According to PW91, a free-standing 2D crystal of W₂SSe₃ (+3% in-plane uniaxial strain perpendicular to the shortest lattice vector, other dimensions fixed) has a CBM effective mass of 0.31 m₀.
At the revTPSS level, monoclinic TiV₂TaO₈ in No. 6 (in the unit cell of TiNb₂TaO₈) shows a mean density of states in a window of roughly ±0.4 eV centred on EF of 0.272 states/eV per atom, a spin polarisation near the Fermi level of 99.81 % and a largest local spin magnetic moment μ_spin of 1.465 μ_B.
According to PBE, orthorhombic TiTaSiGe in No. 47 ((010) biaxial strain, ε = -1%) has a mean atomic volume of 15.7 A^3/atom.
According to MACE-MPA-0 (machine-learned potential), cubic Nb₃Mo in No. 225 (remark: without LO-TO splitting) has an ω_max(Γ) of 230 cm^-1.
According to MACE-MPA-0 (machine-learned potential), tetragonal In₃GaTe₄ in No. 97 (-1.6% strain applied along the [001] axis) has a mean atomic volume of 32.4 A^3/atom.
According to revPBE, hexagonal Nb₆AlSiC₄ in No. 187 has a mean density of states in a window of roughly ±0.4 eV centred on EF of 0.401 states/eV per atom.
At the r²SCAN level, cubic VB in No. 225 shows a mean atomic volume of 9.7 A^3/atom. Measurements on VB (Cmcm) find a volume of 9.16 Å³/atom (295 K, diffraction).
According to GFN1-xTB (tight binding), GeSi4 in R3m (+1% biaxial strain in the (10-10) plane) has a hole effective mass mh* harmonically averaged over directions of 0.276 m₀, a strain energy of 2.202 meV atom⁻¹ and an average of the two in-plane principal stresses (tension taken as positive) of 1.552 GPa.